DFT results

With GGA-PBEsol, we obtain for zincblende AlP (#216) a lattice constant a of 5.471 Å, a density of 2.350 g/cm³, a mean distance to the nearest neighbour of 2.369 Å and a mean distance from P to its 4 nearest neighbours of 2.369 Å. In the lab, it shows a = 5.45 Å (zincblende, 298 K) and a density of 2.424 g/cm³.

With r²SCAN, we obtain for Nb_{Hf} in rocksalt HfN (substitution level 1/27) a lattice constant a of 4.522 Å, a mean distance from the doped site to its 6 nearest neighbours of 2.315 Å and a change in volume per atom of -0.168 %.

Calculations on Ta_{W} in hexagonal W2MoN3 (#187) (substitution level 1/8) with r²SCAN yield a lattice constant a of 2.871 Å, a lattice constant c of 8.675 Å, a mean distance from the doped site to its 6 nearest neighbours of 2.181 Å and a change in volume per atom of 0.776 %.

With GGA-PBEsol, we obtain for Sn_{P} (next to 3 Al and 1 Ga) in trigonal GaAlP2 (#156) (substitution level 1/18) a lattice constant a of 3.862 Å, a lattice constant c of 6.409 Å, a mean distance from the doped site to its 4 nearest neighbours of 2.571 Å and a change in volume per atom of 2.035 %.

With GGA-PBE, we obtain for Sn_{Ti} in hexagonal Ti3MnO8 (#186) (substitution level 1/6) a lattice constant a of 6.042 Å, a lattice constant c of 8.827 Å, a mean distance from the doped site to its 6 nearest neighbours of 2.086 Å and a change in volume per atom of 2.567 %.

Calculations on Ge substituting for Si in TaSiAs (P4/nmm) (1 in 8) with GGA-PBEsol yield a lattice constant a of 3.490 Å, a lattice constant c of 7.854 Å, a mean distance from the doped site to its 8 nearest neighbours of 2.583 Å and a change in volume per atom of 0.585 %.

Calculations on beta-NaS (P63/mmc) with r²SCAN yield a lattice constant a of 4.443 Å, a lattice constant c of 10.18 Å, a density of 2.101 g/cm³, a mean distance to the nearest neighbour of 2.510 Å and a shortest distance between two atoms of 2.152 Å. When it is measured, a = 4.494, c = 10.228 Å (β, Li2O2 type, X-ray diffraction) and the density is 2.05 g/cm³ (β, Li2O2 type).

Calculations on monoclinic Sc2InGa3N6 (#6) with GGA-PBEsol yield a lattice constant a of 5.365 Å, a lattice constant b of 3.113 Å and a lattice constant c of 7.590 Å.

With r²SCAN, we obtain for O_{N} in trigonal HfMoCN (#156) (substitution level 1/9) a lattice constant a of 2.988 Å, a lattice constant c of 5.773 Å, a mean distance from the doped site to its 6 nearest neighbours of 2.279 Å and a change in volume per atom of 0.163 %.

Calculations on trigonal Se (P3221) with PBE+D3(BJ) yield a lattice constant a of 4.112 Å and a lattice constant c of 5.098 Å. Experiment gives Se (P3221) a = 4.36 Å (hexagonal, 298 K).

With r²SCAN, we obtain for cubic Si4Sn3Ge (#215) a lattice constant a of 5.899 Å.

Calculations on BiSbSeTe2 (P2/m) with r2SCAN+D3(BJ) yield a lattice constant a of 7.371 Å, a lattice constant b of 4.246 Å, a lattice constant c of 10.50 Å, a density of 6.917 g/cm³, a mean distance to the nearest neighbour of 3.001 Å and a β of the conventional cell of 103.7 °.

Calculations on Li2TaSbO6 (R3) with LDA yield a lattice constant a of 5.084 Å and a lattice constant c of 13.61 Å.

With GGA-PBE, we obtain for B2 YCu a lattice constant a of 3.477 Å, a density of 6.024 g/cm³, a mean distance to the nearest neighbour of 3.011 Å and a shortest distance between two atoms of 3.011 Å. Experimentally, YCu (Pm-3m) has a = 3.477 Å (CsCl type).

Calculations on Ni with GGA-PBEsol yield a lattice constant a of 3.463 Å, a density of 9.383 g/cm³, a mean distance to the nearest neighbour of 2.449 Å and a mean distance from Ni to its 12 nearest neighbours of 2.449 Å. In the lab, it shows a = 3.524 Å (powder, standard reference value, from (222) reflection, X-ray diffraction) and a density of 8.9 g/cm³ (fcc, 298 K).

Calculations on Sb2S3 (R-3m) (under -0.5% of biaxial strain in the (0001) plane) with PBE+D3(BJ) yield a lattice constant a of 3.863 Å and a lattice constant c of 27.33 Å.

Calculations on triclinic Mg4SnGeSi2N8 (#1) with GGA-PBEsol yield a lattice constant a of 5.157 Å, a lattice constant b of 5.473 Å and a lattice constant c of 6.637 Å.

Calculations on monoclinic Cr3Se4 (#12) with GGA-PBE yield a lattice constant a of 13.32 Å, a lattice constant b of 3.675 Å, a lattice constant c of 6.433 Å, a density of 5.595 g/cm³, a mean distance to the nearest neighbour of 2.548 Å and a β of the conventional cell of 117.2 °. In the lab, it shows b = 3.607 Å (diffraction, on the paper's own axes) and a density of 5.818 g/cm³ (monoclinic, NiAs-related, X-ray density, X-ray diffraction).

With r2SCAN+D3(BJ), we obtain for Fe substituting for Ga (site 1 of 2) in InGaSe2 (P3m1) (1 in 8) a lattice constant a of 3.895 Å, a lattice constant c of 16.33 Å, a mean distance from the doped site to its 4 nearest neighbours of 2.490 Å and a change in volume per atom of -0.307 %.

Calculations on rhombohedral Sc2ZnGeO6 (#146) with GGA-PBE yield a lattice constant a of 5.245 Å and a lattice constant c of 14.55 Å.

With GGA-PBE, we obtain for SiO2 (R32) a lattice constant a of 8.044 Å and a lattice constant c of 7.901 Å.

With GGA-PBE, we obtain for monoclinic CuGaS2 (#8) ((10-10) biaxial strain, ε_∥ = -1%) a lattice constant a of 6.645 Å, a lattice constant b of 3.762 Å and a lattice constant c of 6.166 Å.

Calculations on Ge substituting for Bi in a sheet of MnBi2Se2Te2 (1 in 8) with GGA-PBE yield a lattice constant a of 4.173 Å, a height between the outermost atoms of 10.81 Å, a mean distance from the doped site to its 3 nearest neighbours of 2.670 Å and a change in area per atom of -2.766 %.

With GGA-PBEsol, we obtain for trigonal Te a lattice constant a of 4.297 Å, a lattice constant c of 5.949 Å and a density of 6.683 g/cm³. Experimentally, it has a = 4.46 Å (trigonal) and a density of 6.24 g/cm³ (hexagonal (trigonal symmetry), 298 K).

Calculations on tetragonal VNbO4 (#119) with GGA-PBEsol yield a lattice constant a of 3.859 Å, a lattice constant c of 9.629 Å, a density of 4.813 g/cm³, a mean distance to the nearest neighbour of 1.970 Å and a shortest distance between two atoms of 1.969 Å.

Calculations on IrCu7 (P4/mmm) with GGA-PBEsol yield a lattice constant a of 3.623 Å and a lattice constant c of 7.169 Å.

With GGA-PBEsol, we obtain for Ti2SiGe (C2/m) a lattice constant a of 8.385 Å, a lattice constant b of 3.626 Å, a lattice constant c of 4.380 Å and a β of the conventional cell of 116.5 °.

Calculations on orthorhombic AuCu2Sn (#63) with GGA-PBEsol yield a lattice constant a of 5.834 Å, a lattice constant b of 9.624 Å, a lattice constant c of 4.409 Å, a density of 11.88 g/cm³, a mean distance to the nearest neighbour of 2.685 Å and a shortest distance between two atoms of 2.648 Å.

Calculations on trigonal NbVC (#156) with r²SCAN yield a lattice constant a of 3.018 Å, a lattice constant c of 4.754 Å, a density of 6.901 g/cm³, a mean distance to the nearest neighbour of 2.092 Å and a shortest distance between two atoms of 2.045 Å.

Calculations on Ti substituting for Ta in TaNbC2 (P4/mmm) (12.5% Ti) with r²SCAN yield a lattice constant a of 3.159 Å, a lattice constant c of 4.468 Å, a mean distance from the doped site to its 6 nearest neighbours of 2.221 Å and a change in volume per atom of -0.467 %.

With GGA-PBE, we obtain for BiSbO4 (Cmmm) a lattice constant a of 7.195 Å, a lattice constant b of 7.434 Å, a lattice constant c of 3.309 Å, a density of 7.406 g/cm³, a mean distance to the nearest neighbour of 2.073 Å and a mean distance from Sb to its 6 nearest neighbours of 2.057 Å.

Calculations on Ge_{Tl} in antiperovskite Y3TlC (substitution level 1/8) with GGA-PBEsol yield a lattice constant a of 4.849 Å, a mean distance from the doped site to its 12 nearest neighbours of 3.413 Å and a change in volume per atom of -0.783 %.